Calculated properties

Ba2RuTiO6 (P4/mmm) | DFT-PBEsol | density 6.926 g/cm³ | mean distance to the nearest neighbour 2.137 Å | lattice constant a 3.953 Å | lattice constant c 7.971 Å | mean distance from the Ti site to its 6 nearest neighbours 1.973 Å
MgGeN2 (P3m1), on the lattice of MgSiN2 | SevenNet-l3i5 (machine-learned potential) | elastic constant C44 39.91 GPa | Poisson's ratio (Hill average) 0.361 | longitudinal speed of sound in a polycrystal 7.633 km/s | transverse speed of sound in a polycrystal 3.555 km/s | elastic Debye temperature 532.5 K
ordered Ge1.5Sn1.5N4 (P-6), +2.4% equibiaxial strain in (0001) | HSE06@PBE | theoretical band gap 1.33 eV
BaHf2O5 (C2/m), on the lattice of BaTi2O5 | DFT-PBEsol | mean distance to the nearest neighbour 2.014 Å | mean distance from the Hf site to its first shell of neighbours 2.006 Å
InAlO3 (P63/mmc), -0.5% biaxial strain in the (0001) plane | HSE06@PBE | theoretical band gap 4.04 eV
Zr7NbN8 (C2/m) | SevenNet-l3i5 (machine-learned potential) | lowest optical phonon at the zone centre (negative if imaginary) 77.37 cm⁻¹
ThAu (Cmcm) | DFT-r2SCAN | formation energy -0.68 eV per atom
Ba2ZrSnO6 (P4/mmm), at 8 GPa, started as Amm2 | DFT-r2SCAN | enthalpy relative to the P4/mmm structure 0.000 meV/atom
columbite titanium dioxide, -1.5% equibiaxial strain in (010) | DFT-PBE | theoretical smallest direct gap 2.644 eV [measured: unstrained TiO2 (anatase, I41/amd): smallest direct gap 3.98 eV (experiment quoted from earlier work)]
Ge3N4 (germanium nitride) (I-43d) | DFT-PBEsol | static dielectric constant 12.3 [measured: Ge3N4 (phase not stated): static permittivity 6.5 (film)]
Hg3Bi2 (P-3m1) | PET-OMat-S (machine-learned potential) | formation energy 0.13 eV per atom
ordered W0.375Mo0.625N (P-6m2) | MACE-MPA-0 (machine-learned potential) | volume 9.9 Å³ per atom
NbSSe, nanosheet | DFT (LDA) | mean distance to the nearest neighbour 2.487 Å | height between the outermost atoms 3.210 Å | lattice constant a 3.342 Å | mean distance from the Nb site to its 6 nearest neighbours 2.511 Å
LaYLu2O6 (Pm), +2% [100] uniaxial strain, lateral dimensions fixed | revPBE | mean electron effective mass 0.60 electron masses
ordered WHfSe0.5Te3.5 (P3m1) | rev-vdW-DF2 | density of states within about 0.4 eV of the Fermi level 0.380 states/eV per atom
NaLi2F3 (P2/m), +1% equibiaxial strain in (010) | DFT-PBEsol | longest distance from Na to its first shell of neighbours 2.215 Å | strain normal to the (010) plane -0.635 %